r2SCAN run on WMoP2Sb2 in Cm, (001) in-plane biaxial strain of +1.2% finished: volume = 18.2 Å³/atom
PBEsol run on Ru5Ni4 in I4/mmm finished: volume = 12.1 Å³/atom
HSE06 run on PtCo3 in Imm2 finished: computed band gap = 0.00 eV
HSEsol run on Si5Ge4Sn in Imm2 finished: computed band gap = 0.53 eV
mBEEF run on NbMo in Cmmm finished: volume = 16.3 Å³/atom
PBEsol run on double perovskite Ba2MgUO6 finished: density = 7.238 g/cm³, mean distance to the nearest neighbour = 2.251 Å, lattice constant a = 8.344 Å, mean distance from the Mg site to its 6 nearest neighbours = 2.098 Å; vs experimental value: a = 8.381 Å (experimental value quoted from Galasso)
mBJ run on CdZnTe2 in Pna21, uniaxially strained by -1.2% along [001] finished: mean electron mass = 0.15 m_e
PBEsol+SOC run on BaTaO3 in Pm-3m finished: density of states within about 0.2 eV of the Fermi level = 0.227 states/eV per atom